Simulation summary

crystal & symmetry & measured & theory & result \\
\hline
PtSSi & Pbca, orthorhombic & - & hybrid DFT (HSE06) & calculated direct band gap 2.06 eV \\
FNO$_4$S & P1, triclinic & - & hybrid DFT (HSE06) & calculated direct band gap 3.49 eV \\
ordered In$_{0.5}$Ga$_{0.5}$P & F$\bar{4}$3m, cubic & In0.5Ga0.5P (alloy, F-43m): band gap 1.98 eV, band gap 1.92 eV (298 K, totally disordered alloy, near 1:1 Ga:In) & hybrid DFT (HSE06) & calculated direct band gap 1.48 eV; calculated band gap with SOC 1.44 eV; ρ$_{calc}$ 4.45 g/cc; decomposition energy (negative if stable) 40 meV per atom \\
dzharkenite (iron diselenide) & - & - & hybrid DFT (HSE06) & calculated direct band gap 1.58 eV \\
silver(I) chloride & P4/nmm, tetragonal & AgCl (Fm-3m): smallest direct gap 5.15 eV & hybrid DFT (HSE06) & calculated direct band gap 3.08 eV \\
O$_4$Sn$_2$Ti & P4$_2$/mbc, tetragonal & optical gap 1.5 eV (roughly, the onset of the photovoltage, at an unstated temperature, by surface photovoltage spectroscopy, on a powder) & hybrid DFT (HSE06) & calculated direct band gap 2.09 eV; ρ$_{calc}$ 5.38 g/cc; decomposition energy (negative if stable) 34 meV per atom \\
trifluoroborane & P$\bar{1}$, triclinic & BF3 (phase not stated): density 1.87 g/cm³ (143 K, solid, relative density) & HSE06+D3 & calculated direct band gap 10.69 eV; ρ$_{calc}$ 1.90 g/cc; decomposition energy (negative if stable) -1084 meV per atom \\
karrooite (MgTi2O5) & Cmcm & band gap 3.4 eV (pseudobrookite) & hybrid DFT (HSE06) & calculated direct band gap 4.53 eV \\
BrCl$_3$F$_4$O$_8$Sb$_8$ & P1, triclinic & - & hybrid DFT (HSE06) & calculated direct band gap 4.30 eV \\
AsK$_3$LiNa$_2$P$_{17}$ & P1, triclinic & - & hybrid DFT (HSE06) & calculated direct band gap 2.39 eV; ρ$_{calc}$ 2.03 g/cc; decomposition energy (negative if stable) 21 meV per atom \\
radium fluoride & Fm$\bar{3}$m, cubic & density 6.75 g/cm³ (C1) & PBE0 & calculated direct band gap 8.83 eV; calculated band gap with SOC 8.34 eV; ρ$_{calc}$ 6.70 g/cc; decomposition energy (negative if stable) -895 meV per atom \\
CsHSi$_8$ & P2/m, monoclinic & - & hybrid DFT (HSE06) & calculated direct band gap 1.28 eV \\
MgIn2Te2Se2 & C2 & - & hybrid DFT (HSE06) & calculated direct band gap 1.90 eV \\
(SF3)(BF4) & Cmc21 & - & hybrid DFT (HSE06) & calculated direct band gap 7.77 eV \\
gallium(III) phosphide & - & smallest direct gap 2.78 eV (298 K, at zone centre), band gap 2.25 eV (zincblende, 300 K), density 4.13 g/cm³ (zincblende, 300 K) & r2SCANh & calculated direct band gap 2.93 eV; calculated band gap with SOC 2.29 eV; ρ$_{calc}$ 4.14 g/cc; decomposition energy (negative if stable) -486 meV per atom \\
Be$_5$PoTe$_4$ & R3m, rhombohedral & - & hybrid DFT (HSE06) & calculated direct band gap 3.41 eV \\
Al$_2$BiO$_9$Y$_3$ & P2$_1$/c, monoclinic & - & DFT (r2SCAN) & calculated direct band gap 3.92 eV \\
trilead diarsenate & P2$_1$/c, monoclinic & - & hybrid DFT (HSE06) & calculated direct band gap 4.74 eV \\
BiAsO4 & C2/c & - & hybrid DFT (HSE06) & calculated direct band gap 4.08 eV \\
Tl2O & P-3m1 & - & hybrid DFT (HSE06) & calculated direct band gap 1.23 eV \\
ordered Ba$_{0.75}$Ca$_{0.25}$CeAs$_2$ & R$\bar{3}$m, rhombohedral & - & hybrid DFT (HSE06) & calculated direct band gap 0.97 eV \\
CaAg2(O2)Br2 & C2/m & - & hybrid DFT (HSE06) & calculated direct band gap 3.52 eV \\
CaGe$_2$O$_5$ & Pbam, orthorhombic & - & hybrid DFT (HSE06) & calculated direct band gap 4.88 eV \\
CuSe$_2$Ta & P6$_3$mc, hexagonal & - & hybrid DFT (HSE06) & calculated direct band gap 1.51 eV \\
GeO$_4$Ti & I4$_1$md, tetragonal & - & hybrid DFT (HSE06) & calculated direct band gap 3.20 eV; calculated band gap with SOC 3.20 eV; ρ$_{calc}$ 5.21 g/cc; decomposition energy (negative if stable) 58 meV per atom \\
B$_2$O$_6$PbSr & R$\bar{3}$, rhombohedral & - & hybrid DFT (HSE06) & calculated direct band gap 4.32 eV; calculated band gap with SOC 3.65 eV \\
AuGa$_5$Te$_8$ & P$\bar{4}$2m, tetragonal & - & hybrid DFT (HSE06) & calculated direct band gap 0.98 eV \\
Mg$_6$MnS$_8$ & Fm$\bar{3}$m, cubic & - & hybrid DFT (HSE06) & calculated direct band gap 1.65 eV \\
ThWO5 & P-1 & - & r2SCANh & calculated direct band gap 4.52 eV; calculated band gap with SOC 4.32 eV; ρ$_{calc}$ 8.70 g/cc; decomposition energy (negative if stable) 38 meV per atom \\
O$_5$Pt$_2$Zn & Cc, monoclinic & - & hybrid DFT (HSE06) & calculated direct band gap 2.27 eV; ρ$_{calc}$ 10.26 g/cc; decomposition energy (negative if stable) 63 meV per atom \\
gamma′-V2O5 & Pnma & V2O5 (Pmmn): smallest direct gap 2.3 eV (powder, diffuse reflectance) & hybrid DFT (HSE06) & calculated direct band gap 3.31 eV \\
ruthenium disulphide & Pnnm, orthorhombic & RuS2 (Pa-3): smallest direct gap 1.85 eV & hybrid DFT (HSE06) & calculated direct band gap 2.31 eV \\